Computed values

r2SCAN0 gives MnO₈Ti₃ [Cm] a maximum atom-resolved spin moment of 2.655 μ_B.
LDA gives Hf₂MoRu [P4/mmm] an average DOS within approximately ±0.2 eV of the Fermi level of 0.783 states/eV per atom and a ⟨vF⟩ of 5.360 10⁵ m/s.
HSE06+D3 gives a sheet of BrClO₂Sc₂ [Pmm2] (1L) a cleaving energy of 0.2 J/m^2.
SCAN0 gives TiO2-II [Pbcn] a calculated largest energy gap near the Fermi level of 5.265 eV and a calculated gap between the highest occupied and lowest unoccupied levels of 5.265 eV. Measurements on TiO2 (Pbcn) find a band gap of 3.18 eV (powder, nanostructure, valence-loss EELS and UV-VIS diffuse reflectance).
PBEsol predicts that yttrium incorporated on the niobium sublattice in ferroelectric lithium niobate (1-in-8 replacement) has a total spin moment ms of the cell of 2 μ_B and a maximum atom-resolved spin moment of 0.458 μ_B.
rVV10 gives a sheet of W3Mo2S7Se3 [Cm] (1 layer) an electron effective mass m* of 0.46 m0.
HISS gives Ni₂SnZr (101̄0) [P6₃/mmc] (11.0 Å thick film) an average DOS within approximately ±0.2 eV of the Fermi level of 0.427 states/eV per atom.
HSE06 predicts that the (101) surface of ScAlN2 [P4/nmm] (11.5 Å film) has a ⟨dNN⟩ of 1.953 Å, a slab thickness d between the centres of the outermost atoms of 11.11 Å and a shortest interatomic distance of 1.798 Å.
SCAN gives chromium silicon telluride [R3̄] a maximum atom-resolved spin moment of 3.297 μ_B. As measured, it has an ordered moment of 2.8 μB (rhombohedral van der Waals layered, single crystal, for Cr, 2 K, isothermal magnetization).
PBE0 gives neutral copper in an interstitial position in In₂Se₆Zn₃ [P3m1] (33 atoms/cell) a calculated largest energy gap near the Fermi level of 0.794 eV and a calculated gap between the highest occupied and lowest unoccupied levels of 0.000 eV.
HSE06 gives neutral oxygen in an interstitial position in AsCdHK₂ [P2₁/m] (30 atoms/cell) a calculated largest energy gap near the Fermi level of 1.754 eV and a calculated gap between the highest occupied and lowest unoccupied levels of 1.754 eV.
PBEsol gives Ir₂Sn₃ [C2/c] a volume of 21 A^3/atom.